Computed values

## Ag<sub>7</sub>CuP<sub>4</sub> [P-43m]
PBEsol results
density of states within about 0.4 eV of the Fermi level: 0.410 states/eV per atom
shear modulus (Hill average): 28.99 GPa
Young's modulus (Hill average): 79.60 GPa
highest zone-centre vibration of the computed cell: 285.6 cm⁻¹
energy of mixing from Cu2P and Ag2P in the Fm-3m structure: 22.17 meV/atom
Poisson's ratio (Hill average): 0.373

## Sr2TaNO3 [Cmcm], -3.6% biaxial strain in the (010) plane
PBEsol results
lowest optical phonon at the zone centre (negative if imaginary): -52.96 cm⁻¹

## NbCrSr<sub>2</sub>O<sub>6</sub> [C2/m]
r²SCAN results
remark: not the ground state; without LO-TO splitting
highest zone-center phonon frequency: 829 cm⁻¹

## Ag<sub>2</sub>SrSi<sub>2</sub> [I4/mmm]
r²SCAN results
volume: 20.2 Å³ per atom
expt.: volume 20.11 Å³/atom (diffraction)

## VWSe<sub>2</sub>Te<sub>2</sub> [P3m1]
PBEsol results
density of states within about 0.2 eV of the Fermi level: 0.201 states/eV per atom
spin polarisation near the Fermi level: -48.64 %
largest spin moment on one atom: 1.031 μB

## IrCu [Pm-3m]
LDA results
remark: without LO-TO splitting
highest zone-center phonon frequency: 257 cm⁻¹

## ordered Ba<sub>0.5</sub>Sr<sub>0.5</sub>O<sub>2</sub> [Cmmm], +0.5% (100) biaxial strain
LDA results
static dielectric constant: 19.7

## BiVNbTi [I4/mmm]
PBEsol results
volume: 17.7 Å³ per atom

## strontium dialuminate [C2/c], uniaxial strain ∥ [010]: +1%
SevenNet-0 (machine-learned potential) results
volume: 13.6 Å³ per atom
expt.: unstrained SrAl4O7 (C2/c): volume 13.03 Å³/atom (diffraction)

## Ca4Cu3AuGa2 [Cm], +2% biaxial strain in the (001) plane
HSE06 results
computed band gap: 0.00 eV

## ZrMoSe4 [Pmmn], on the lattice of ZrMoS4
r²SCAN+rVV10 results
lowest optical phonon at the zone centre (negative if imaginary): 26.96 cm⁻¹

## ordered Ba<sub>0.5</sub>Sr<sub>0.25</sub>Ca<sub>0.25</sub> [Cmmm]
r²SCAN results
remark: doubtful
mean Fermi velocity: 2.452 10⁵ m/s